Computed values

Experiment gives InAs (F-43m) a zone-centre LO phonon of 243 cm⁻¹ (300 K, Raman). HSE06 gives InAs a highest phonon frequency as q → 0 including the nonanalytic term of 236 cm-1 and a zone-center LO phonon frequency of 236 cm-1. Experiment gives Ta4AlC3 (P63/mmc) a volume of 12.64 Å³/atom (293 K, diffraction). revPBE+D3 predicts that Ta$_4$AlC$_3$ MAX phase has a volume per atom of 12.4 Å^3/atom. PBE+D3 predicts that chalcopyrite CdSnAs2 in I-42d has a compression modulus of 53 GPa. Experimentally, Tl4Nb2S11 (P-1) has a volume of 25.44 Å³/atom (diffraction). optB88-vdW gives Tl4Nb2S11 in P-1 a volume per atom of 26.1 Å^3/atom.